Calculated properties

1. ZrAs2 (Pnma, #62): r²SCAN cell parameter a 6.837 Å, length of lattice vector b 3.709 Å, lattice constant c 9.092 Å; vs expt.: a = 6.801, b = 3.689, c = 9.027 Å (diffraction, on the paper's own axes)
2. SnC (P63mc), B substituting for C (site 2 of 3), 1 in 24: r²SCAN cell parameter a 3.573 Å, lattice constant c 17.54 Å, mean distance between the dopant and its 4 nearest neighbours 2.208 Å, change in cell volume per atom 0.605 %